* orthorhombic ScGa2N3 (scandium gallium nitride) in Immm, No. 71: HSE computed minimum direct energy gap 2.960 eV
* tetragonal intermetallic BiIn in P4/mmm, No. 123: GGA-PBEsol (remark: without LO-TO splitting) ω_max(Γ) 81 cm⁻¹
* monoclinic Hf2NiS4 (hafnium nickel sulfide) in Cm, No. 8: AM05+U V/N 18.0 Å^3/atom
* triclinic GdO12Sc5Te in P1, No. 1: r²SCAN Voigt–Reuss–Hill shear modulus 79.42 GPa, modulus of elasticity (Hill average) 206.0 GPa, maximum zone-centre vibrational frequency of the computational cell 743.7 cm⁻¹, highest spin magnetic moment among all atomic sites 6.888 μ_B, ΔE_mix vs. R-3 Gd6TeO12 and R-3 Sc6TeO12 16.32 meV/atom, Hill-averaged Poisson ratio 0.297
* trigonal BGaP2 in P3m1, No. 156: r²SCAN formation energy per atom -0.23 eV/atom
* monoclinic CdSeTe5Zn5 in Cm, No. 8: GW (G0W0@HSE06) computed E_gap 2.02 eV
* tetragonal SiSnTi2 in I-4m2, No. 119: PET-OMat-S (machine-learned potential) Voigt–Reuss–Hill shear modulus 51.89 GPa, modulus of elasticity (Hill average) 135.8 GPa, elastic stiffness coefficient c11 178.3 GPa, elastic stiffness coefficient c12 147.7 GPa, elastic stiffness coefficient c13 50.31 GPa, elastic stiffness coefficient c33 215.6 GPa
* orthorhombic MoB2 (molybdenum boride) in Pmmn, No. 59: BEEF-vdW K_0 282 GPa [experimental value: MoB2 (R-3m): bulk modulus 299 GPa (powder, synchrotron XRD in a diamond anvil cell)]
* tetragonal HfNb2N (hafnium niobium nitride) in P4/nmm, No. 129, (001) in-plane biaxial strain of +2%: PET-MAD-S 1.6 (machine-learned potential) total energy per atom referenced to zero strain 8.370 meV/atom, average of the two in-plane principal stresses (tension taken as positive) 4.277 GPa
* CaMgGe in P4/nmm: HSEsol lowest optical-branch frequency at the BZ center (negative for an imaginary mode) 112.8 cm⁻¹
* cubic Cu3BiSe4 (copper bismuth selenide) in P-43m, No. 215: r²SCAN density ρ 6.344 g/cm³, mean nearest-neighbour (NN) spacing 2.446 angstrom, a-axis lattice constant 5.721 angstrom, average distance from the Bi site to its 4 nearest neighbors 2.724 angstrom
* Na2YBiTe3Se in Pm, +2% biaxial strain in the (010) plane, other dimensions held: GGA-PBEsol lowest optical-branch frequency at the BZ center (negative for an imaginary mode) 42.03 cm⁻¹, ε_∞ (isotropic average) 9.354, static refractive index n(0) averaged over directions 3.058